| formula | symmetry | system | observed | theory | remark | volume [Å³/atom] |
|---|---|---|---|---|---|---|
| W2TiS2Se4 | P3m1 | [11-20] axis strained uniaxially by -3.6% | - | rev-vdW-DF2 | - | 20 |
| K2TeAt6 | I4/m | - | - | HSE06 | - | 47 |
| K2SiS3 | C2/m | - | - | r²SCAN | - | 27 |
| Cd2SeTe | Pmmn | - | - | OFR2 | - | 25 |
| Pb2Cr3As2O2 | I-4m2 | (001) biaxial strain, ε = -3% | - | r²SCAN | doubtful: it relaxed to a cell whose proportions differ from the given one's by over 8% | 17 |
| NaAlS2 | I-42d | - | - | r²SCAN | - | 22 |
| Mo4AlGeC2 | P-6m2 | (10-10) biaxial strain, ε = +1.2% | - | PBEsol | - | 13 |
| TaTiW4 | C2/m | -0.8% uniaxial strain along [010] | - | PET-MAD-S 1.6 (machine-learned potential) | - | 16 |
| PuCoC2 | Amm2 | - | - | CHGNet 0.3.0 (machine-learned potential) | - | 12 |
| AgGaSe2O8 | C2/m | [001] axis strained uniaxially by +3.6% | - | HSE06 | - | 15 |
| Eu2CN2Cl2 | C2/m | - | volume = 20.79 Å³/atom (diffraction) | PBEsol | - | 19 |
| Ru3Ni3Ge2Si2 | Cm | - | - | HSE06 | - | 14 |
| MoRuIrO6 | P-3m1 | pressurized to 4 GPa | - | MACE-MPA-0 (machine-learned potential) | - | 10 |
| TiCrP | P-62m | +0.8% biaxial strain in the (0001) plane | unstrained TiCrP (P-62m): volume = 12.96 Å³/atom (diffraction) | MS-B86bl | - | 13 |
| ScAgCr2O8 | I-4m2 | - | - | r²SCAN | - | 12 |
| NiRhPdGa | F-43m | - | - | PET-OMat-S (machine-learned potential) | - | 14 |